Calculations on AgBaCuSb2 in P4/nmm, no. 129 with PET-MAD-S 1.6 (machine-learned potential) yield a volume of 25.1 Å³ per atom. Calculations on C2Sc in C2/c, no. 15 with r²SCAN yield a volume of 11.6 Å³ per atom. Calculations on Hf2OPd in Cmcm, no. 63 with SevenNet-l3i5 (machine-learned potential) yield a volume of 15.6 Å³ per atom. With r²SCAN, we obtain for Ag2AuSb4 in C2/m, no. 12 ((001) plane strained biaxially by -0.5%) a volume of 25.0 Å³ per atom. Calculations on Ca3FeN3 in Cmcm, no. 63 with PBEsol yield a volume of 14.7 Å³ per atom. With rVV10, we obtain for CHF3 in P6_3, no. 173 (at p = 3 GPa) a volume of 9.8 Å³ per atom. Calculations on BaCuZn2 in Cmcm, no. 63 ((100) plane strained biaxially by +1%) with r²SCAN yield a volume of 23.0 Å³ per atom. Calculations on C2CdMgN4 in R-3m, no. 166 with mBEEF yield a volume of 12.3 Å³ per atom. Calculations on BiSbSc8Te6 in Fmm2, no. 42 (uniaxial strain ε = +1% along [010]) with PBEsol yield a volume of 25.0 Å³ per atom. Calculations on Ag2O6PV in C2/m, no. 12 ((100) plane strained biaxially by +1%) with PET-MAD-S 1.6 (machine-learned potential) yield a volume of 12.4 Å³ per atom. When unstrained Ag2O6PV (C2/m) is measured, the volume is 12.33 Å³/atom (diffraction). Calculations on CuNi5 in P-6m2, no. 187 with EAM (force field) yield a volume of 11.2 Å³ per atom. With SOGGA, we obtain for O8Se2SrTl2 in R-3m, no. 166 a volume of 16.0 Å³ per atom. Calculations on 2H-CuO2Sc in P6_3/mmc, no. 194 (uniaxial strain ε = -0.75% along [0001]) with rigid-ion Morse (force field) yield a volume of 12.7 Å³ per atom. Measurements on unstrained CuO2Sc (P63/mmc) find a volume of 12.79 Å³/atom (250 K, diffraction). With SevenNet-0 (machine-learned potential), we obtain for Pd11Zr9 in I4/m, no. 87 a volume of 18.7 Å³ per atom. Calculations on NbRu3O8 in C2/m (+2% biaxial strain in the (001) plane) with r²SCAN yield a volume of 10.9 Å³ per atom. Calculations on Ir2NiPb2SiTi3 in Amm2, no. 38 with r²SCAN yield a volume of 17.1 Å³ per atom. With PET-OMat-S+D3(BJ) (machine-learned potential), we obtain for N2SiSn in Ima2, no. 46 (at p = 10 GPa) a volume of 11.8 Å³ per atom. With PET-OMat-S+D3(BJ) (machine-learned potential), we obtain for F6NS2Sb in C2/m, no. 12 (at p = 1 GPa) a volume of 16.0 Å³ per atom. With r²SCAN, we obtain for AlGa2N2P in Imm2, no. 44 a volume of 13.8 Å³ per atom. Calculations on dhcp Al in P63/mmc (+2.25% biaxial strain in the (0001) plane) with r²SCAN yield a volume of 16.4 Å³ per atom. Experiment gives unstrained Al (Fm-3m) a volume of 16.60 Å³/atom (diffraction). Calculations on PbSe6Sr5 in P-31m, no. 162 with GAM yield a volume of 33.0 Å³ per atom. With PBEsol, we obtain for Ba5OSb2Te in P4/mmm, no. 123 a volume of 37.1 Å³ per atom. Calculations on Ba2OTe in P4/nmm, no. 129 with PBEsol yield a volume of 30.9 Å³ per atom. Experimentally, Ba2OTe (P4/nmm) has a volume of 31.49 Å³/atom (200 K, diffraction). Calculations on Al4Fe3Mn in P4/mmm, no. 123 with MACE-MPA-0 (machine-learned potential) yield a volume of 12.0 Å³ per atom.